Simulation summary

compound  space group  experiment  functional  volume [Å³/atom]
monoclinic Na2Al3Ti2O9  Cm, monoclinic  -  r²SCAN  11.8
orthorhombic CsKIBr  Pmma, orthorhombic  -  GGA-PBE  59.1
orthorhombic CeCoCu  Pnma, orthorhombic  -  r²SCAN  17.1
trigonal ZrNBr (zirconium nitride bromide)  P-3m1, trigonal  ZrNBr (Pmmn): volume = 21.37 Å³/atom (diffraction)  r²SCAN+rVV10  19.7
monoclinic TlLaSiS4  P2_1/m, monoclinic  -  r²SCAN+rVV10  25.3
trigonal CaMnNi2P2  P-3m1, trigonal  -  GGA-PBEsol  14.2
orthorhombic K2PtTe2  Immm, orthorhombic  -  r²SCAN+rVV10  31.8
BaAgSe2  C2/m  -  HSEsol  27.7
trigonal RbKCrO4  P3m1, trigonal  -  r²SCAN  18.2
orthorhombic Ti2NiSi6  Cmmm, orthorhombic  -  r²SCAN  13.8
orthorhombic potassium rhodanide  -  volume = 20.93 Å³/atom (diffraction)  r²SCAN  21.0
monoclinic Gd2Th4O11  Cm, monoclinic  -  r²SCAN  15.2
tetragonal NaCrH4  P-42_1m, tetragonal  -  r²SCAN  10.0
orthorhombic Lu2TeO6 (lutetium tellurate)  P2_12_12_1, orthorhombic  -  r²SCAN  13.1
Rb2SrHfO4  P2/c  -  r²SCAN  17.1
orthorhombic RbUF4  Pbcm, orthorhombic  -  r²SCAN  17.7